Computed values

Experiment gives MoCo2B4 (Immm) a volume of 8.34 Å³/atom (diffraction). According to PBE, MoCo2B4 (Immm) has a volume of 8 A^3/atom.
At the PBE level, CdZn3O2Te2 (P-4m2) shows a volume of 21 A^3/atom.